SevenNet-l3i5 (machine-learned potential) run on Ge7Ni7PdSi (space group Pm), +0.8% biaxial strain in the (001) plane finished: strain energy per atom = 0.680 meV atom⁻¹, ⟨σ∥⟩ (tension positive) = 0.986 GPa
EAM (force field) run on TiW2 (space group Cmmm), +1.5% biaxial strain in the (001) plane finished: mean atomic volume = 17 Å^3/atom
GGA-PBE run on gallium mononitride (space group P63/mmc) finished: mean atomic volume = 10 Å^3/atom [observed: GaN (P63mc): volume = 11.52 Å³/atom (diffraction)]
r2SCAN meta-GGA run on O9SnSr3Zr2 (space group Cmmm), at 12 GPa finished: mean atomic volume = 13 Å^3/atom
GGA-PBEsol run on Al2AsInP2 (space group I-4m2) finished: modulus of rigidity (Hill average) = 38.72 GPa, Young's modulus (Voigt–Reuss–Hill average) = 99.13 GPa, elastic stiffness coefficient c11 = 135.3 GPa, elastic stiffness coefficient c12 = 33.18 GPa, elastic stiffness coefficient c13 = 57.77 GPa
RPBE run on FePtNi6 (space group P4/mmm) finished: density of states within about 0.2 eV of the Fermi energy = 1.211 states/eV per atom, spin polarisation in the vicinity of the Fermi level = -65.23 %, highest spin magnetic moment among all atomic sites = 2.840 Bohr magnetons
GGA-PBE run on Ti2Mo3Ni (space group Cm), at 3 GPa finished: maximum first-shell Mo–neighbour separation r_max = 3.031 angstrom, relative volume variation = -1.570 %
GGA-PBEsol run on AlInO3 (space group R32) finished: modulus of rigidity (Hill average) = 90.14 GPa, Young's modulus (Voigt–Reuss–Hill average) = 235.2 GPa, elastic stiffness coefficient c11 = 355.2 GPa, elastic stiffness coefficient c12 = 169.8 GPa, elastic stiffness coefficient c13 = 121.2 GPa
GGA-PBEsol run on Ag2InSn (space group P3m1), -1% biaxial strain in the (0001) plane finished: unit-cell parameter a = 3.227 angstrom, unit-cell parameter c = 18.32 angstrom, ρ = 9.030 g/cm³, average nearest-neighbor distance ⟨dNN⟩ = 2.899 angstrom, shortest Sn–neighbor distance in the first coordination shell = 2.930 angstrom, maximum first-shell Sn–neighbour separation r_max = 3.227 angstrom
PET-MAD-S 1.6 (machine-learned potential) run on Y5Si3Ge (space group P63/mcm) finished: heat of formation = -0.8 eV atom⁻¹
PET-OMAD-S (machine-learned potential) run on MoTiV4 (space group F-43m) finished: heat of formation = 0.0 eV atom⁻¹
MACE-MPA-0 (machine-learned potential) run on AlB2-type Al2Th, +2.4% uniaxial strain along [0001], other dimensions held (remark: without LO-TO splitting) finished: ω_max(Γ) = 376 cm-1